First-principles data

Ga2Al2AsSb3 [R3m], -0.75% uniaxial strain along [0001] / B3LYP / calculated band gap: 1.33 eV
AlB2-type holmium diboride, (0001) in-plane biaxial strain of +1% / DFT (LDA) / calculated band gap: 0.00 eV
ordered Sc₀.₇₅Al₀.₂₅N [#215], uniaxial strain ∥ [110]: +1.5%, transverse dimensions constant / B3LYP / calculated band gap: 4.05 eV
Ga₂AsBr [#160], fixed Ga₂PBr cell / PBE0@PBE / calculated band gap: 1.99 eV
ordered FeSe₀.₅Te₀.₅ [#99], ε_biax = -3.6% in the (001) plane, all other strains zero / DFT (LDA) / calculated band gap: 0.00 eV
half-Heusler niobium iron antimonide, +4.5% [001]/[110] shear strain / DFT (r2SCAN) / calculated band gap: 0.69 eV; vs experiment: unstrained NbFeSb (F-43m): band gap 0.41 eV (room-temperature FTIR reflectance)
layered perovskite potassium tetrafluoromanganate(II) / hybrid DFT (HSE06) / calculated band gap: 4.76 eV
ordered CdS₀.₅Se₀.₅ [#115] / GW (G0W0@PBE) / calculated band gap: 1.46 eV
PbTiSrBaO₆ [#25], (001) in-plane biaxial strain of +2.4% / HSEsol / calculated band gap: 2.31 eV
Ru₃Mo [#156], +3% [0001] uniaxial strain / DFT (r2SCAN) / calculated band gap: 0.00 eV
ordered Cr₂Ga₀.₅In₀.₅C [#187] / DFT (r2SCAN) / calculated band gap: 0.00 eV
NiCo₂Ti [#123], fixed FeCo₂Ni cell / DFT (LDA) / calculated band gap: 0.00 eV